Computed values

| crystal | symmetry | system | theory | remark | result | measured |
|---|---|---|---|---|---|---|
| Cs4AgAu3O4 | Fmm2 | - | PBEsol | doubtful | hole mass (harmonic mean over directions) 3.854 m_e | - |
| Al4PAs2Sb | #111 | - | r2SCAN | - | energy of formation -0.53 eV per atom | - |
| (110) L10 MnGa surface | #123 | 15.3 Å thin film | PBEsol | - | density of states within about 0.2 eV of the Fermi level 0.597 states/eV per atom; spin polarisation near the Fermi level -24.52 %; largest spin moment on one atom 3.242 μB | - |
| GeSi13 | #8 | neutral antisite germanium on the silicon sublattice (site 4 of 13), 42-atom cell, Si-rich growth conditions | PET-MAD-S 1.6 (machine-learned potential) | - | defect formation energy -0.01 eV | - |
| As2Se3 | #12 | 2D sheet, 1-layer | PBE+D3(BJ) | - | energy of formation -0.02 eV per atom | - |
| NbMoSe4 | #8 | 2D sheet, N = 2 layers | rev-vdW-DF2 | - | density of states within about 0.2 eV of the Fermi level 0.675 states/eV per atom | - |
| HfSSe | #11 | 2D sheet, 1-layer | WC | - | ionization potential 5.81 eV | - |
| CsRbZrF6 | #156 | - | PBEsol | - | volume 18.3 Å³ per atom | - |
| cubic perovskite CsCaF3 | Pm-3m | neutral Cs vacancy, 35-atom cell | PBEsol | - | net spin moment of the cell 0.999 μB; largest spin moment on one atom 0.050 μB | - |
| Co2NiSi6 | I4/mmm | (100) surface, 7.6 Å film | PBE | - | density of states within about 0.2 eV of the Fermi level 0.522 states/eV per atom | - |
| rammelsbergite (NiAs2) | - | copper-on-nickel substitution, site fraction 1/8 | PBEsol | - | lattice constant a 4.673 Å; lattice constant b 5.773 Å; lattice constant c 3.600 Å; mean distance from the doped site to its 6 nearest neighbours 2.425 Å; change in volume per atom 1.237 % | - |
| CdCl2 | #166 | 2D sheet, N = 5 layers | PBE+D3(BJ) | - | cleavage energy 0.20 J/m² | - |
| RuTe2 | #205 | bismuth-on-tellurium substitution, site fraction 1/16 | r2SCAN | - | substitution energy 1.38 eV | - |
| Bi2O2Se | I4/mmm | - | PBE+D3 | - | volume 19.1 Å³ per atom | volume = 18.49 Å³/atom (diffraction) |
| InGa2Al2As5 | #8 | - | PET-MAD-S 1.6 (machine-learned potential) | - | lowest optical phonon at the zone centre (negative if imaginary) 58.49 cm⁻¹ | - |
| ordered W0.5Mo0.5Te2 | #51 | - | optB88-vdW | - | theoretical widest gap near the Fermi level 0.828 eV; theoretical gap between filled and empty levels 0.828 eV | - |